With B3LYP, we obtain for bixbyite indium oxide (Ia-3, #206) an atomic volume of 13.4 Å^3/atom. Experiment gives it a volume of 12.94 Å³/atom (diffraction).
With HSE06, we obtain for B2 PdLu an atomic volume of 20.4 Å^3/atom. Experimentally, it has a volume of 20.04 Å³/atom (diffraction).
Calculations on Pb3Bi(PO4)3 (Cc) with LDA yield an atomic volume of 14.2 Å^3/atom.
With optB88-vdW, we obtain for SnIrZr (P-62c, #190) an atomic volume of 19.4 Å^3/atom. When SnIrZr (P-62m) is measured, the volume is 18.88 Å³/atom (diffraction).
Calculations on spinel nickel chromite (Fd-3m, #227) with HSE06 yield an atomic volume of 10.2 Å^3/atom. When it is measured, the volume is 10.24 Å³/atom (302 K, diffraction).
With vdW-DF-cx, we obtain for CePO4 (cerium phosphate) (P21/c, #14) an atomic volume of 12.4 Å^3/atom. In experiments on CePO4 (P21/c), the volume is 12.37 Å³/atom (diffraction).
Calculations on CdCeCsSe3 (Cmcm, #63) with r2SCAN yield an atomic volume of 34.1 Å^3/atom. As measured, CdCeCsSe3 (Cmcm) has a volume of 32.91 Å³/atom (153 K, diffraction).
With PET-OMat (a learned potential that was trained on PBE), at its own relaxed structure and not DFT's, we obtain for bismuthinite (bismuth sulfide) (Pnma, #62) an atomic volume of 26.4 Å^3/atom. Experimentally, it has a volume of 25.11 Å³/atom (diffraction).
Calculations on CeN (Fm-3m) with MACE-MPA-0 (a learned potential that was trained on PBE), at its own relaxed structure and not DFT's yield an atomic volume of 16.1 Å^3/atom. When it is measured, the volume is 15.73 Å³/atom (diffraction).
With vdW-DF3-opt2, we obtain for RhLa (Cmcm, #63) an atomic volume of 23.2 Å^3/atom.
Calculations on LaTe3 (lanthanum tritelluride) (Cmcm, #63) with LAK yield an atomic volume of 35.2 Å^3/atom.
With vdW-DF3-opt2, we obtain for Bi2Cs3I6Cl3 (P-3m1, #164) an atomic volume of 41.3 Å^3/atom.